First-principles data

## nickel monoaluminide (NiAl) (R-3m), (10-10)-oriented surface, film thickness 5.5 Å
GGA-PBEsol results
work function: 4.4 eV
lab value: NiAl (CsCl structure (B2), Pm-3m): work function = 4.81 eV ((110) face, photoemission low-energy cutoff)

## TiCd(100) (P4/nmm), film thickness 5.7 Å
GGA-PBE results
work function: 3.2 eV

## WCo(11-20) (P-6m2), film thickness 8.1 Å
RPBE results
work function: 4.0 eV

## NbC, (001) film, about 11 Å thick, with Ti for the outermost Nb
r²SCAN results
work function: 4.0 eV